Simulation summary

We ran SG4 on the (001) surface of CaSn2Bi2 (Cmcm) (4.6 Å film) and found that its density of states within about 0.2 eV of the Fermi level is 0.446 states/eV per atom.
When an orthorhombic CsAu$_2$P(010) slab (Cmcm, #63) (7.2 Å film) is calculated with PBEsol, the electron affinity is 2.3 eV.
When the (110) surface of In2V2O7 (C2/m) (5.1 Å film) is calculated with vdW-DF-cx, the work function is 5.2 eV.
We ran r2SCAN on an orthorhombic scandium tantalate(100) slab (Pmn2$_1$, #31) (5.9 Å film) and found that its surface energy is 0.6 J/m².
We ran r2SCAN on a rhombohedral CaLa$_2$P(11-20) slab (R-3m, #166) (4.0 Å film) and found that its density of states within about 0.2 eV of the Fermi level is 1.450 states/eV per atom.
We ran r2SCAN on a neutral lithium vacancy (VLi) in monoclinic LiMgCl$_2$Br (P2$_1$/m, #11) (30-atom cell, from the pure elements) and found that its defect formation energy is 4.9 eV.
When TaNbO5 (Cm) is calculated with MACE-MPA-0 (machine-learned potential), the volume is 19 Å³ per atom.
We ran TASK on gallium-site indium (InGa) in orthorhombic Sc$_3$GaO$_6$ (Cmc2$_1$, #36) (1 in 4) and found that its computed widest gap near the Fermi level is 4.937 eV and its computed gap between filled and empty levels is 4.937 eV.
When a neutral Sb-on-In antisite in Ca3InNSb2 (Immm) (35-atom cell) is calculated with HISS, the density of states within about 0.4 eV of the Fermi level is 0.044 states/eV per atom.
We ran r2SCAN on tetragonal PdPt$_2$Al (P4/mmm, #123) and found that its density is 14.83 g/cm³, its mean distance to the nearest neighbour is 2.739 Å, its mean distance from Pt to its 12 nearest neighbours is 2.747 Å and its mean distance from Pd to its 12 nearest neighbours is 2.747 Å.
We ran r2SCAN on the (001) surface of WInO4 (P21/c) (8.0 Å film) and found that its surface energy is 1.0 J/m².
We ran HSE06 on a tetragonal NiCu$_4$Al$_5$(110) slab (P4/mmm, #123) (8.3 Å film) and found that its density of states within about 0.2 eV of the Fermi level is 0.227 states/eV per atom.
We ran HISS on molybdenum-site tungsten (WMo) (next to 8 Mo) in cubic Ta$_3$Mo$_5$ (Im-3m, #229) (1 in 20) and found that its density of states within about 0.4 eV of the Fermi level is 0.463 states/eV per atom.
We ran r2SCAN on a neutral niobium antisite on the nickel site (NbNi) in cubic Nb$_3$Ni (Pm-3n, #223) (32-atom cell) and found that its density of states within about 0.4 eV of the Fermi level is 1.014 states/eV per atom.
When a neutral aluminum vacancy (VAl) (site 2 of 3) in trigonal ordered Ga$_{0.5}$Al$_{0.5}$As (P3m1, #156) (48-atom cell) is calculated with r2SCAN (remark: doubtful: the moment doesn't fit the electron count, so bands are partly filled on this k-mesh), the net spin moment of the cell is 1.14 μB and the largest spin moment on one atom is 0.262 μB.
When tetragonal Np$_2$Pt$_2$In (P4/mbm, #127) is calculated with r2SCAN, the net moment is 1.5 μB per atom.
We ran WC on a monoclinic SrRhBi(010) slab (P2$_1$/m, #11) (9.0 Å film) (remark: doubtful: it includes the strain energy of another functional's geometry) and found that its surface energy is 0.9 J/m².
When a freestanding sheet of rhombohedral Ta$_2$W$_2$O$_{11}$ (R-3m, #166) (1 layer) is calculated with PET-OMAD-S+D3(BJ) (machine-learned potential), the cleavage energy is 0.6 J/m².
We ran PET-OMAD-S (machine-learned potential) on La2AgCu (P4/mmm) and found that its shear modulus (Hill average) is 11.60 GPa, its Young's modulus (Hill average) is 32.66 GPa, its elastic constant C11 is 67.29 GPa, its elastic constant C12 is 54.75 GPa, its elastic constant C13 is 56.42 GPa and its elastic constant C33 is 64.74 GPa.
When gallium-site tellurium (TeGa) in wurtzite gallium phosphide (P6$_3$mc, #186) (1 in 18) is calculated with HLE16 (remark: doubtful), the net spin moment of the cell is 1 μB.
When a sheet of AsP (P3m1) (2 layers) is calculated with HSE06+D3(BJ), the computed smallest direct gap is 2.297 eV. As measured, bulk P0.5As0.5 (alloy, Cmce) has a band gap of 0.26 eV (absorption edge from polarised infrared reflection).
When niobium-site rhenium (ReNb) in tetragonal yttrium niobate (I4$_1$/a, #88) (1 in 8) is calculated with DD-RSH-CAM, the computed gap between filled and empty levels is 4.151 eV, the net spin moment of the cell is 2 μB and the largest spin moment on one atom is 1.063 μB.
When a Gd2S3-type yttrium oxide(001) slab (12.8 Å film) is calculated with r2SCAN+rVV10, the ionization potential is 4.2 eV.
We ran BEEF-vdW on orthorhombic La$_4$CoBiSb (Amm2, #38) and found that its volume is 31 Å³ per atom.